formula, space group, case, theory, remark, result, experiment
orthorhombic HfSi2O6, #21, at a pressure of 5 GPa, MACE-MPA-0 (machine-learned potential), -, volume 16.3 Å³/atom, -
tetragonal ScMgSi6, #123, -, DFT-HSE06, -, density of states within about 0.2 eV of the Fermi level 0.292 states/eV per atom, -
cubic SnIrTiLi, #216, -, DFT-HSE06, -, formation energy -0.85 eV/atom, -
tetragonal Te, #76, -, HSE06+D3(BJ), -, calculated smallest direct gap 1.070 eV, "Te (trigonal, P3121): band gap = 0.32 eV (quoted from earlier literature)"
orthorhombic Zn4Ag3CuLi, #44, under biaxial strain of +0.5% in the (010) plane, r2SCAN+SOC, -, density of states within about 0.2 eV of the Fermi level 0.257 states/eV per atom, -
trigonal Co3Fe7, #156, -, vdW-DF2, -, calculated band gap 0.00 eV, -
Hg8S6TeSe, Pm, -, mBJ, -, hole mass (harmonic mean over directions) 0.196 m_e, -
tetragonal Bi8PtZnRh2, #139, -, DFT-HSE06, -, lowest optical phonon at the zone centre (negative if imaginary) 49.28 cm⁻¹, -
tetragonal InCs2H5, #123, -, DFT-PBEsol, without LO-TO splitting, highest zone-center phonon 1326 cm-1, -
monoclinic Mo3TaS7Se, #8, -, HSE06+D3(BJ), doubtful: it includes the strain energy of another functional's geometry, formation energy -1.06 eV/atom, -
tetragonal PdIrGe, #129, under biaxial strain of +2% in the (100) plane, PET-OMAD-S (machine-learned potential), -, "energy relative to the unstrained cell 8.272 meV/atom; mean in-plane stress, positive in tension 4.067 GPa", -
hexagonal InAg, #191, -, DFT (LDA), doubtful: it includes the strain energy of another functional's geometry, formation energy 0.01 eV/atom, -
C16H11IO, P1, at 1 GPa, DFT (LDA), -, electron effective mass 2.49 m_e, -
cubic CuAgF3, #221, -, DFT-PBEsol, -, formation energy -1.18 eV/atom, -
hexagonal Au5Pu, #191, -, SCAN+rVV10, -, formation energy -0.33 eV/atom, -
trigonal Sn3V2SSe9, #156, -, DFT-PBEsol, -, magnetic moment 0.15 μB/atom, -
Rh4Cu2In2BC, I4/mmm, +6.75% shear strain between [110] and [001], HSE12, -, density of states within about 0.2 eV of the Fermi level 0.159 states/eV per atom; energy relative to the unstrained cell 6.364 meV/atom; shear stress 2.367 GPa, -
MnTe, F-43m, -, DFT-HSE06, -, magnetic moment 2.50 μB/atom, -
Ba2BiSb3Se8, Cm, -, r2SCAN+D3(BJ), -, mean distance from the Se site to its first shell of neighbours 2.754 Å, -
orthorhombic CoHfSi, #62, +5.4% [001]/[100] shear strain, mBEEF, -, density of states within about 0.4 eV of the Fermi level 0.650 states/eV per atom, -
cubic In2O, #227, -, PET-OMAD-S (machine-learned potential), -, volume 52.8 Å³/atom, -
monoclinic CH7P7O4, #7, under biaxial strain of +2% in the (100) plane, r2SCAN+D3(BJ), -, volume 14.8 Å³/atom, -
trigonal Al6RhIrW4, #164, -, rSCAN, -, density of states within about 0.4 eV of the Fermi level 0.390 states/eV per atom, -
triclinic SnBa4Ge3O12, #1, under biaxial strain of -2% in the (001) plane, DFT-HSE06, -, longest distance from Ge to its first shell of neighbours 1.833 Å; strain normal to the (001) plane 1.969 %, -